Compound & Space group & System & Functional & Remark & Result & experimental value \\
\hline
Hg$_2$ZnSeTe$_2$ & Imm2 & under 3 GPa pressure & r²SCANh+SOC & - & calculated E$_{gap}$ 0.4 eV & - \\
PtS & P42/mmc & -2.4% biaxial strain in the (110) plane & optB86b-vdW & - & mean atomic volume 19 Å³/atom & unstrained PtS (P42/mmc): volume = 18.36 Å³/atom (diffraction) \\
Ni$_3$Zn$_3$Si & R-3m & - & HISS & - & calculated E$_{gap}$ 0.0 eV & - \\
Rb$_2$ZnCl$_4$ & I4/mmm & - & LDA & - & effective mass of electrons 0.49 m_0 & - \\
Ti$_3$CuAl$_2$ & P2/m & - & r²SCAN+rVV10 & - & density of states within about 0.2 eV of the Fermi energy 0.966 states/eV per atom & - \\
BaCaMgTe$_3$ & Cmcm & biaxially strained by +3% in the (100) plane & PBEsol & without LO-TO splitting & highest optical phonon frequency at Γ 275 cm⁻¹ & - \\
Hf$_2$NbSb & P4/mmm & - & TPSS & - & mean atomic volume 20 Å³/atom & - \\
S2 Te2 V1 W1 & P3m1, #156 & - & rVV10 & - & mean atomic volume 22 Å³/atom & - \\
rock-salt ZrN & Fm-3m & - & r²SCAN-L & - & density of states within about 0.2 eV of the Fermi energy 0.344 states/eV per atom; mean magnitude of the group velocity on the Fermi surface 9.860 10⁵ m/s; polarization-averaged intraband plasma energy 8.635 eV; mean ρ$_0$ × λ over crystal directions 6.731 10⁻¹⁶ Ω m² & ZrN (Fm-3m): plasma energy = 7.66 eV (film, 295 K, Drude-Lorentz fit to published optical spectra) \\
Sr$_4$Mn$_4$Sn$_3$Ge & I4mm & - & PBEsol & not the ground state & lowest Γ-point phonon frequency excluding acoustic modes (imaginary reported as negative) 51.42 cm⁻¹ & - \\
ZrTiS$_4$Br$_4$ & C2 & - & LDA & - & calculated E$_{gap}$ 0.9 eV & - \\
Ti$_4$AuIn$_3$ & P4/mmm & - & optB88-vdW & - & density of states within about 0.2 eV of the Fermi energy 0.911 states/eV per atom & - \\
ScGaAlN3 & Imm2 & - & PBEsol & doubtful & isotropic average of the lattice thermal conductivity tensor at 300 K 7.483 W/m·K; direction-averaged lattice contribution to the thermal conductivity at 300 K with every element isotopically pure 7.497 W/m·K & - \\
Zr2AuZn & Pmmm & - & AM05 & - & mean atomic volume 18 Å³/atom & - \\
ZnAlPS & R3m & biaxially strained by -1% in the (10-10) plane & PBE0-1/3 & - & calculated E$_{gap}$ 4.2 eV & - \\
InTeS & Cmcm & under 3 GPa pressure & PBEsol+D3(BJ)+SOC & doubtful: the result may owe much to the strain of another method's geometry & density of states within about 0.2 eV of the Fermi energy 0.228 states/eV per atom & - \\
Cs$_2$HOCl & P2$_1$/m & - & MACE-MPA-0 (machine-learned potential) & - & B$_0$ 12 GPa & - \\
La$_4$Se$_3$O$_4$ & Amm2 & biaxially strained by -0.8% in the (010) plane & PBEsol & without LO-TO splitting & highest optical phonon frequency at Γ 477 cm⁻¹ & - \\
Rb$_3$KN$_4$F$_2$ & Cm & - & AM05 & - & density of states within about 0.4 eV of the Fermi energy 0.414 states/eV per atom & - \\
LiRuBr$_4$ & I-4 & - & PBEsol & doubtful: a missing or small moment may come from starting with too little spin, or none & lowest Γ-point phonon frequency excluding acoustic modes (imaginary reported as negative) 14.82 cm⁻¹ & - \\
HgGe2Sn2Te5 & Imm2 & - & PBEsol & - & lowest Γ-point phonon frequency excluding acoustic modes (imaginary reported as negative) -55.84 cm⁻¹ & - \\
CaBa$_2$Br$_6$ & R-3m & - & r²SCAN+rVV10 & doubtful & hole effective mass (harmonic mean over directions) 2.308 m_0 & - \\
Mg$_3$YCu$_4$ & P4/mmm & - & MS2 & doubtful: it includes the strain energy of another functional's geometry & E$_{form}$ -0.1 eV per atom & - \\
Sr$_3$La$_3$P$_3$TeSe$_2$ & Cm & - & r2SCAN & - & E$_{form}$ -2.0 eV per atom & - \\